Calculated properties

LAK run on ordered InSe0.5S0.5, two-dimensional crystal (remark: doubtful) finished: ionization potential = 6.60 eV
PBE+D3(BJ) run on CuSnO2 (space group P4mm) finished: formation energy = -0.82 eV/atom
LDA run on Sc2I3Br3 (space group R3) finished: hole mass (harmonic mean over directions) = 0.617 m_e
PBEsol run on VCoSi (space group F-43m) finished: density = 5.900 g/cm³, mean distance to the nearest neighbour = 2.328 Å, lattice constant a = 5.375 Å, mean distance from the Co site to its 8 nearest neighbours = 2.328 Å
PBEsol run on Ni2AsBr (space group P-4m2) finished: volume = 17.8 Å³/atom
GFN1-xTB (tight binding) run on WMoSe4, sheet, +2% biaxial strain in its plane finished: calculated band gap = 1.40 eV
MACE-MPA-0 (machine-learned potential) run on ordered PbSnSe0.5Te1.5 (space group P4/mmm) finished: volume = 33.0 Å³/atom
LDA run on RuPd2NiSi4 (space group Pm) finished: density of states within about 0.2 eV of the Fermi level = 0.264 states/eV per atom
PBE run on CdGeAs4P2 (space group P-6m2), at p = 3 GPa finished: density of states within about 0.2 eV of the Fermi level = 0.343 states/eV per atom
PBEsol run on wurtzite CdTe (space group P6_3mc), wurtzite starting geometry finished: formation energy = -0.38 eV/atom [measured: CdTe (zincblende, F-43m): formation enthalpy -22.1 kcal/mol]
r²SCAN+D3(BJ) run on ordered Sb2S1.5Se1.5 (space group Pm), +1% axial strain along [010] at fixed cross-section finished: calculated band gap = 1.07 eV [measured: Sb2S1.5Se1.5 (alloy, Pnma): band gap 1.33 eV (nanostructure, optical absorption)]
r²SCAN run on CuBiBr4 (space group R-3m) (remark: doubtful) finished: hole mass (harmonic mean over directions) = 1.376 m_e
LDA run on fluorite TiO2 (space group Fm-3m) finished: hole mass (harmonic mean over directions) = 0.574 m_e [measured: TiO2 (anatase, I41/amd): hole mass 0.8 m_e]
PBEsol run on AuCu3-type YTl3 finished: volume = 25.3 Å³/atom [measured: volume 25.63 Å³/atom (diffraction)]
PBEsol run on ordered RuGe0.5Si0.5 (space group P4/mmm) finished: density of states within about 0.2 eV of the Fermi level = 0.144 states/eV per atom, Drude plasma energy (mean over directions) = 5.872 eV, Drude plasma energy (in the basal plane) = 6.142 eV, Drude plasma energy (along c) = 5.293 eV, resistivity times mean free path, ρλ (mean over directions) = 15.27 10⁻¹⁶ Ω m², resistivity times mean free path, ρλ (in the basal plane) = 14.23 10⁻¹⁶ Ω m²
PBEsol run on GaAl5N6 (space group R3) finished: lowest optical phonon at the zone centre (negative if imaginary) = 198.6 cm⁻¹, mean electronic relative permittivity = 4.744, long-wavelength refractive index (mean over directions) = 2.178, birefringence (extraordinary less ordinary index) = 0.049